Calculated properties

| formula | symmetry | measured | functional | result |
|---|---|---|---|---|
| chromium nitride (CrN) | #139 | CrN (Pnma): bulk modulus 243 GPa (zero-pressure modulus from compression) | PET-OMat-S (machine-learned potential) | incompressibility 197 GPa |
| VNb2SiGe5 | #5 | - | hybrid DFT (HSE06) | N(E) within ~0.2 eV of E_F 0.340 states/eV per atom |
| Cd7BeS6Se2 | P3m1 | - | TPSS | reciprocal of the direction-averaged inverse hole effective mass 0.445 mₑ |
| D019 Co3Mo | - | volume 11.69 Å³/atom (diffraction) | MACE-MPA-0 (machine-learned potential) | mean atomic volume 12 Å^3/atom |